Computed values

1. cubic europium hexaboride (space group Pm-3m), neutral Eu vacancy defect (v_Eu), periodic cell with 28 atoms: r2SCAN+D4 total magnetization of the cell 19.65 Bohr magnetons, maximum local spin moment 6.600 Bohr magnetons
2. orthorhombic V2B3 (vanadium boride) (space group Cmcm): PBE lattice constant a 3.036 Å, unit cell dimension b 18.40 Å, cell length c 2.978 Å [observed: a = 3.06, b = 18.429, c = 2.984 Å (diffraction, on the paper's own axes)]
3. zinc blende indium arsenide (space group F-43m), Ge dopant on an As site (Ge_As), 25% Ge substitution: SCAN (remark: doubtful) total magnetization of the cell 0.458 Bohr magnetons, maximum local spin moment 0.109 Bohr magnetons
4. orthorhombic hafnium digermanide(001) (space group Cmcm), 5.6 Å slab: PBEsol E_surf 1.52 J/m2
5. orthorhombic FeNiB2 (iron nickel boride) (space group Amm2), (010) face, 8.8 Å slab: PBE DOS near E_F (about ±0.2 eV) 0.527 states/eV per atom, spin polarization near the Fermi level -17.18 %, maximum local spin moment 2.036 Bohr magnetons
6. 3R-molybdenum diselenide (space group R3m): rVV10 hole effective mass (harmonic mean over directions) 0.882 m0 [observed: MoSe2 (phase not stated): hole mass 0.75 m_e (monolayer, spin-resolved, heavier of two spin-split valence bands)]
7. calcite-type sodium nitrate, neutral Na vacancy defect (v_Na), periodic cell with 40 atoms: PBEsol mean radial shift ⟨Δr⟩ of the defect's first neighbours (negative if inward) 0.095 Å, largest displacement of a host atom 0.130 Å
8. AlCu (space group R-3m), Zn substituting for Al, 1 in 16: PET-MAD-S 1.6 (machine-learned potential) substitutional energy 0.05 eV
9. D023 hafnium trialuminide(100) (space group I4/mmm), 3.9 Å slab: LDA work function φ 4.22 eV
10. hexagonal WSeTe (space group P6_3mc), P dopant on a Se site (P_Se), 1 in every 8 substituted: r2SCAN+rVV10 (remark: doubtful: it includes the strain energy of another functional's geometry) substitutional energy 1.09 eV
11. tetragonal Zn4Te2SeS (space group P-42m): PBEsol heat of formation -0.53 eV atom⁻¹
12. tetragonal scandium tantalate (space group I-4m2): r2SCAN lattice constant a 3.933 Å, cell length c 10.28 Å, density ρ 6.057 g/cm³, avg. NN distance r_NN 1.994 Å, shortest interatomic contact 1.974 Å